Simulation summary

InSc5Al2N8 (I-4m2, No. 119) by PET-OMat-S (machine-learned potential) (remark: without LO-TO splitting) → ω_max(Γ) 620 cm-1
CsLiNb2O6 (P4/mmm, No. 123) by MACE-MPA-0 (machine-learned potential) (remark: without LO-TO splitting) → ω_max(Γ) 793 cm-1
Li2Pt (P6/mmm, No. 191) by PET-MAD-S 1.6 (machine-learned potential) (remark: without LO-TO splitting) → ω_max(Γ) 499 cm-1
ordered AlAs0.25P0.75 (P-43m, No. 215) by DFT (r2SCAN) (remark: without LO-TO splitting) → ω_max(Γ) 429 cm-1
KLiAu2S2 (Amm2, No. 38) by PBE+D3(BJ) (remark: without LO-TO splitting) → ω_max(Γ) 334 cm-1
La4S3Te3 (R3m) by PBE+D3(BJ) (remark: without LO-TO splitting) → ω_max(Γ) 242 cm-1
cubic perovskite SrSnO3 by DFT-PBEsol (remark: without LO-TO splitting) → ω_max(Γ) 691 cm-1
InAlPAs (Pmn21) by DFT-PBEsol (remark: without LO-TO splitting) → ω_max(Γ) 409 cm-1
BiMn2ScO6 (R3, No. 146) by CHGNet 0.3.0 (machine-learned potential) (remark: without LO-TO splitting) → ω_max(Γ) 492 cm-1
GeBiSbTe4 (I-4m2) by PET-OMAD-S (machine-learned potential) (remark: without LO-TO splitting) → ω_max(Γ) 113 cm-1
TiMoCN (R3m) by MACE-MPA-0 (machine-learned potential) (remark: without LO-TO splitting) → ω_max(Γ) 543 cm-1
SrHfCu8Ge2 (Cmmm, No. 65) by PET-OMAD-S (machine-learned potential) (remark: without LO-TO splitting) → ω_max(Γ) 311 cm-1
CsCl-type MgPd (Pm-3m), +2% uniaxial strain along [001] by DFT (r2SCAN) (remark: without LO-TO splitting) → ω_max(Γ) 251 cm-1
Cu2Zn3O5 (R3m) by SevenNet-0 (machine-learned potential) (remark: without LO-TO splitting) → ω_max(Γ) 478 cm-1
WN2 (P-6m2, No. 187), +2% strain along [1-100], no Poisson relaxation by DFT-PBE (remark: without LO-TO splitting) → ω_max(Γ) 1026 cm-1
CaMgAsI (Pmm2) by PBE+D3(BJ) (remark: without LO-TO splitting) → ω_max(Γ) 340 cm-1
W2Co3Ag (R-3m, No. 166) by EAM (force field) (remark: without LO-TO splitting) → ω_max(Γ) 403 cm-1
NbSi4C5 (I-4m2, No. 119) by PET-OMat-S (machine-learned potential) (remark: without LO-TO splitting) → ω_max(Γ) 842 cm-1
γ-TiH (P42/mmc), +2.4% biaxial strain in the (001) plane, other dimensions held by DFT-PBEsol (remark: without LO-TO splitting) → ω_max(Γ) 1388 cm-1
B1 InN by WC (remark: without LO-TO splitting) → ω_max(Γ) 269 cm-1; vs measured: InN (F-43m): highest zone-centre phonon 457 cm⁻¹ (film, Raman scattering)
half-Heusler ScPdSb, biaxially strained by +1.5% in the (110) plane by DFT-PBEsol (remark: without LO-TO splitting) → ω_max(Γ) 215 cm-1
NiAg2In (P3m1, No. 156) by RPBE (remark: without LO-TO splitting) → ω_max(Γ) 217 cm-1
Al7P3Sb4 (R3m, No. 160) by PET-MAD-S 1.6+D3(BJ) (machine-learned potential) (remark: without LO-TO splitting) → ω_max(Γ) 441 cm-1
rock-salt ZrN (Fm-3m, No. 225), biaxially strained by -1.2% in the (001) plane by DFT (r2SCAN) (remark: without LO-TO splitting) → ω_max(Γ) 522 cm-1
Ti4AlN3 MAX phase, biaxially strained by -1% in the (0001) plane by PET-MAD-S 1.6 (machine-learned potential) (remark: without LO-TO splitting) → ω_max(Γ) 605 cm-1; vs measured: unstrained Ti4AlN3 (P63/mmc): highest zone-centre phonon 592 cm⁻¹ (300 K, Raman scattering)
GeSi3 (P-6m2), +1.5% biaxial strain in the (11-20) plane by GFN1-xTB (tight binding) (remark: without LO-TO splitting) → ω_max(Γ) 430 cm-1; vs measured: Si0.75Ge0.25 (diamond-type random alloy, Fd-3m): highest zone-centre phonon 502 cm⁻¹ (film, 300 K, Raman scattering)
In3AlGa2N6 (P31m, No. 157) by PET-OMAD-S (machine-learned potential) (remark: without LO-TO splitting) → ω_max(Γ) 688 cm-1
rock-salt HfN (Fm-3m, No. 225), fixed HfC cell by MACE-MPA-0 (machine-learned potential) (remark: without LO-TO splitting) → ω_max(Γ) 340 cm-1
ThZn4C4 (I4/m, No. 87) by DFT-PBEsol (remark: without LO-TO splitting) → ω_max(Γ) 558 cm-1
HfO2 (Pca21), +1.6% uniaxial strain along [100] by DFT-PBEsol (remark: without LO-TO splitting) → ω_max(Γ) 723 cm-1; vs measured: unstrained HfO2 (P21/c): highest zone-centre phonon 773 cm⁻¹ (Raman scattering)
BaMgS2 (R-3m, No. 166) by DFT-PBEsol (remark: without LO-TO splitting) → ω_max(Γ) 261 cm-1
AgAuSe (P63/mmc, No. 194) by DFT (r2SCAN) (remark: doubtful: it relaxed to a cell whose proportions differ from the given one's by over 8%; without LO-TO splitting) → ω_max(Γ) 91 cm-1